Ba (#229), uniaxial strain ∥ [111]: +2.4% by optB86b-vdW => electronic density of states near the Fermi level (within about 0.2 eV) 1.246 states/eV per atom, mean carrier speed at the Fermi energy 3.914 10⁵ m/s, elastic strain energy 2.201 meV/atom, uniaxial tensile stress (negative in compression) 0.544 GPa
AuCu I by PBEsol => electronic density of states near the Fermi level (within about 0.2 eV) 0.305 states/eV per atom, mean carrier speed at the Fermi energy 10.80 10⁵ m/s, direction-averaged Drude plasma frequency 8.298 eV, ħω_p,ab 8.239 eV, Drude ħω_p (c-axis component) 8.415 eV, direction-averaged ρλ 8.068 10⁻¹⁶ Ω m²
WMoCuAl5 (#123) by revPBE => electronic density of states near the Fermi level (within about 0.2 eV) 0.112 states/eV per atom
D022 NbAl3 (#139) by PBEsol => electronic density of states near the Fermi level (within about 0.2 eV) 0.133 states/eV per atom, direction-averaged Drude plasma frequency 1.685 eV, ħω_p,ab 1.624 eV, Drude ħω_p (c-axis component) 1.800 eV, direction-averaged ρλ 71.96 10⁻¹⁶ Ω m², basal-plane resistivity scaling figure of merit (ρ0λ) 79.00 10⁻¹⁶ Ω m²
Ag (Fm-3m), +4.5% shear strain between [001] and [110] by PBE => electronic density of states near the Fermi level (within about 0.2 eV) 0.273 states/eV per atom, mean carrier speed at the Fermi energy 13.92 10⁵ m/s, direction-averaged Drude plasma frequency 8.963 eV, direction-averaged ρλ 8.744 10⁻¹⁶ Ω m², τ 1.234 GPa [experiment: unstrained Ag (Fm-3m): plasma energy 8.88 eV (Drude fit to reflectance)]
rock-salt NbC (#225) by PBEsol => electronic density of states near the Fermi level (within about 0.2 eV) 0.362 states/eV per atom, mean carrier speed at the Fermi energy 8.192 10⁵ m/s, isotropic shear modulus μ (Hill approximation) 212.9 GPa, polycrystalline Young's modulus (Hill) 523.3 GPa, c11 716.8 GPa, c12 124.2 GPa [experiment: shear modulus 200 GPa (cubic, 293 K), Young's modulus 580 GPa, C11 620 GPa (rock salt, single crystal), C12 200 GPa (rock salt, single crystal)]
L12 Pt3Sn (#221) by PBE => electronic density of states near the Fermi level (within about 0.2 eV) 0.296 states/eV per atom, mean carrier speed at the Fermi energy 2.996 10⁵ m/s
bcc Li, (001) in-plane biaxial strain of -0.8% by WC => electronic density of states near the Fermi level (within about 0.2 eV) 0.479 states/eV per atom, mean carrier speed at the Fermi energy 8.414 10⁵ m/s, direction-averaged Drude plasma frequency 6.728 eV, ħω_p,ab 6.736 eV, Drude ħω_p (c-axis component) 6.713 eV, direction-averaged ρλ 9.433 10⁻¹⁶ Ω m² [experiment: unstrained Li (Im-3m): plasma energy 6.4 eV (Drude fit to optical data), plasma energy 6.4 eV (by fitting optical data)]